First-principles data

tetragonal perovskite SrHfO3 by r2SCAN => computed smallest direct band-gap energy E_g,dir 4.73 eV; vs measured: SrHfO3 (Pnma): band gap 6.1 eV (film, spectroscopic ellipsometry)
Fe5Ni2 (I4/mmm) by r2SCAN, with independent particles => Im(ñ) of the film at 248 nm 2.49, real part of the film's complex refractive index at 248 nm 1.24
ScZr2In (I4/mmm), wavelength: 555, thickness: 200 by PBEsol, for the best-conducting or the mean polarisation (remark: above a zero of ε1 at 1.64 eV that is too damped to count) => first plasmon energy E_p (best-conducting or mean polarisation) 14.55 eV
Sc2RuRh (Fm-3m) by r2SCAN => mass density 7.46 g/cc, decomposition energy ΔE_d (compound minus competing phases) -4 meV atom⁻¹, cohesive energy 5.79 eV per atom, density of states at the Fermi level 0.47 per eV per atom